Benchmark for TaReSi (Ima2)

Debye temperature. Measurements give 338 K (orthorhombic TiFeSi type, ceramic, calorimetric, low-temperature specific heat). Calculations give 393 K with DFT (r2SCAN).

Band gap. Measurements give 0 eV (a metal, no gap). Calculations give 0.00 eV with DFT (r2SCAN), 0.00 eV with DFT-PBE, 0.00 eV with vdW-DF-cx, 0.00 eV with LAK and 0.00 eV with DFT-PBEsol.